HSE predicts that Sr3NiN2O (space group P4/mmm, No. 123) (in the Ba3NiN2O lattice) has a highest spin magnetic moment among all atomic sites of 1.271 μB. r2SCAN+D3(BJ) gives Hf2SnS5Te (space group P3m1, No. 156) ((0001) biaxial strain, ε = +1.5%) an elastic strain energy of 4.799 meV atom⁻¹ and a mean in-plane stress (negative in compression) of 2.223 GPa. r²SCAN gives Ni2PdSn4 (space group R-3m, No. 166) a density ρ of 8.672 g/cm^3, an average nearest-neighbor distance ⟨dNN⟩ of 2.622 angstrom, a lattice constant a of 4.156 angstrom, a lattice constant c of 26.83 angstrom and a Pd-site bond length averaged over the 8 nearest neighbours of 2.740 angstrom. RPA@r2SCAN predicts that LaRe2B2 (space group I4/mmm) has an E_form of -0.14 eV/atom. MACE-MPA-0 (machine-learned potential) predicts that Zr2NbSnS8 (space group P2/m, No. 10) (remark: doubtful: it includes the strain energy of another functional's geometry) has an E_form of -1.05 eV/atom. HSE predicts that Ag3HfF7 (space group Cm, No. 8) (uniaxial strain ε = -2.4% along [100]) has a calculated band gap of 3.42 eV. WC predicts that CsCl-type SrSe (space group Pm-3m, No. 221) has an atomic volume of 26.6 Å^3/atom. Experiment gives SrSe (Fm-3m) a volume of 30.23 Å³/atom (diffraction). HSE predicts that PbSn2Be2Te5 (space group I4mm, No. 107) has a calculated band gap of 0.30 eV. SCAN predicts that Zr2SnSiO8 (space group Imm2) (on the lattice of Ge2SnSiO8) has a calculated band gap of 3.85 eV. SevenNet-l3i5 (machine-learned potential) gives Y2TaNbO8 (space group P2, No. 3) a frequency of the lowest Γ-point optical mode (negative values denote imaginary frequencies) of 112.6 cm⁻¹. SCAN0 gives MgHg2ZnSe4 (space group R3m, No. 160) a calculated lowest direct band-gap energy E_dir of 1.718 eV. GGA-PBEsol predicts that Co2AuCu2In (space group P3m1, No. 156) (pressure: 8 GPa) has a lattice constant a of 4.145 angstrom, a lattice constant c of 5.155 angstrom, a density ρ of 12.05 g/cm^3, an average nearest-neighbor distance ⟨dNN⟩ of 2.509 angstrom, a minimum first-shell coordination distance d_min of Co of 2.504 angstrom and a longest Co–X distance (X = first-shell neighbor) of 2.922 angstrom.